GGA-PBEsol gives a $\mathrm{Pb_{Ga}}$ center in GaAlNP (P3m1) (1 out of 9) a lattice constant a of 3.474 Å, a lattice constant c of 5.888 Å, a mean distance from the doped site to its nearest neighbour of 2.342 Å and a change in volume per atom of 2.387 %.
PBE+D3(BJ) gives a neutral $\mathrm{V_{S}}$ center (site 2 of 4) in Ta$_2$WMoS$_8$ (Pmm2) (24-atom supercell) a mean outward shift of the defect site's first shell of neighbours of 0.143 Å and a largest shift of a host atom of 0.301 Å.
GGA-PBEsol predicts that a $\mathrm{In_{Al}}$ center (site 5 of 5) in ordered W$_{0.5}$Mo$_{0.5}$Al$_5$ (P312) (1 out of 30) has a density of states within about 0.4 eV of the Fermi level of 0.190 states/eV per atom.
GGA-PBE predicts that a $\mathrm{Ti_{Zr}}$ center in ordered Hf$_{0.75}$Zr$_{0.25}$N (Pm$\bar{3}$m) (1 out of 4) (remark: doubtful) has a substitution energy of 0.1 eV.
GGA-PBE predicts that CdI2-type GeI2 (P-3m1) has a computed smallest direct gap of 1.935 eV. Measurements on GeI2 (P-3m1) find a band gap of 2.59 eV (optical measurement).
rVV10 predicts that SnSb$_2$Se$_2$Te$_2$ (Cm) has a lattice constant a of 7.455 Å, a lattice constant b of 4.308 Å, a lattice constant c of 13.87 Å, a density of 5.879 g/cm³, a mean distance to the nearest neighbour of 2.965 Å and a mean distance from Sn to its 3 nearest neighbours of 2.994 Å.
r²SCAN gives half-Heusler ScAuSn a lattice constant a of 6.464 Å, a density of 8.867 g/cm³, a mean distance to the nearest neighbour of 2.799 Å and a mean distance from Sn to its 4 nearest neighbours of 2.799 Å. In experiments on it, a = 6.422 Å (MgAgAs type, X-ray powder diffraction).
HSE06@PBE gives hexagonal Na3Sb (P63/mmc) a computed band gap of 1.0 eV. Experimentally, Na3Sb (P63/mmc) has a band gap of 1.1 eV (hexagonal, n-type photocathode).
LDA gives a neutral $\mathrm{H_{i}}$ center in Al$_6$P$_5$As (Pmm2) (24-atom supercell) (remark: doubtful) a net spin moment of the cell of 0.110 μB and a largest spin moment on one atom of 0.008 μB.
r²SCAN+D4 gives the (10-10) surface of wurtzite GaN (P63mc) (8.3 Å film) an ionization potential of 5.9 eV. As measured, GaN (P63mc) has an ionisation energy of 7.5 eV (p-type; sum of electron affinity and band gap).
GGA-PBE gives a (0001)-oriented NaMo$_3$Se$_3$ surface (P6$_3$/m) (d$_{slab}$ = 9.0 Å) a mean distance to the nearest neighbour of 2.655 Å, a distance between the film's outermost nuclei of 6.954 Å and a shortest distance between two atoms of 2.521 Å.
GGA-PBEsol gives BaSrTiSnO$_6$ (Pmmm) a formation energy of -2.8 eV/atom.
AM05 predicts that a neutral $\mathrm{As_{i}}$ center in lautite (CuAsS) (24-atom supercell) has a density of states within about 0.4 eV of the Fermi level of 0.154 states/eV per atom.
GGA-PBE gives HgZn3S2Se2 (Cm) a bulk modulus of 58 GPa.
r²SCAN gives a $\mathrm{In_{W}}$ center (site 1 of 2) in ordered Mo$_{0.5}$W$_{0.5}$N (P3m1) (1 out of 8) a density of states within about 0.4 eV of the Fermi level of 0.337 states/eV per atom.
rev-vdW-DF2 gives a two-dimensional crystal of P-AuBr (1-layer) an electron affinity of 3.7 eV.